First-principles data

compound & space group & theory & electronic band gap at the r2SCAN level without SOC [eV] & experimental value \\
\hline
RbMo2O2F9 & P2/c & DFT-r2SCAN & 4.10 & - \\
RbSnF$_{5}$ & C2/c & DFT-r2SCAN & 5.81 & - \\
bismuth oxide fluoride & Pbcm & DFT-r2SCAN & 3.67 & BiOF (P4/nmm): band gap 3.4 eV \\
C$_{18}$H$_{15}$Cl$_{3}$PSb & P-1 & DFT-r2SCAN & 3.09 & - \\
NaLi$_{2}$RhF$_{6}$ & R3 & DFT-r2SCAN & 2.80 & - \\
YWN$_{3}$ & Cmcm & DFT-r2SCAN & 1.46 & - \\
BaIn2O4 & P21/c & DFT-r2SCAN & 1.86 & band gap 2.8 eV (monoclinic, powder, diffuse reflectance) \\
KNaThCl6 & P-31c & DFT-r2SCAN & 5.35 & - \\
Na$_{3}$Ca$_{2}$NbS$_{6}$ & C2/m & DFT-r2SCAN & 1.38 & - \\
LiTlSnBr$_{6}$ & P-31c & DFT-r2SCAN & 1.70 & - \\
Na2LiGaF6 & P21/c & DFT-r2SCAN & 7.52 & - \\
CsRbAuI & R3m & DFT-r2SCAN & 3.30 & - \\
CsKCdCl$_{4}$ & P2$_{1}$/m & DFT-r2SCAN & 4.51 & - \\
Pb5S2Br6 & C2/m & DFT-r2SCAN & 2.08 & - \\
CaSb2O4 & C2/m & DFT-r2SCAN & 3.08 & - \\
Tl2Sr3Br8 & C2/m & DFT-r2SCAN & 4.45 & - \\
C$_{16}$H$_{28}$N$_{2}$O$_{4}$ & P-1 & DFT-r2SCAN & 3.64 & - \\
BaAgIrF$_{6}$ & P312 & DFT-r2SCAN & 2.34 & - \\
CuIn5Se8 & P-42m & DFT-r2SCAN & 0.51 & CuIn5Se8 (P-42m): band gap 1.32 eV (film) \\
H$_{3}$S$_{2}$ & P1 & DFT-r2SCAN & 3.74 & - \\
TlCu$_{2}$ICl$_{2}$ & P2$_{1}$/m & DFT-r2SCAN & 2.38 & - \\
CsZn4(BO3)(PO4)2 & P21/m & DFT-r2SCAN & 4.16 & - \\
RbBiBe2F8 & R32 & DFT-r2SCAN & 5.95 & - \\
C$_{2}$H$_{6}$O$_{2}$S & Cmcm & DFT-r2SCAN & 6.92 & - \\
KCuAu2S2 & C2/m & DFT-r2SCAN & 1.23 & - \\
SrY$_{2}$F$_{8}$ & C2/m & DFT-r2SCAN & 7.90 & - \\
Tl$_{3}$BiSc$_{2}$Te$_{6}$ & C2/m & DFT-r2SCAN & 0.40 & - \\
beta-BiBO & - & DFT-r2SCAN & 4.60 & BiB3O6 (C2): band gap 4.55 eV (single crystal) \\
YNb$_{3}$S$_{6}$ & P6$_{3}$/mcm & DFT-r2SCAN & 0.52 & - \\
K$_{2}$Na$_{3}$TlCl$_{6}$ & C2/m & DFT-r2SCAN & 4.07 & - \\
Cs$_{3}$Cu$_{2}$Cl$_{5}$ & Pnma & DFT-r2SCAN & 2.97 & - \\
C14H12CdO7 & Ima2 & DFT-r2SCAN & 3.52 & - \\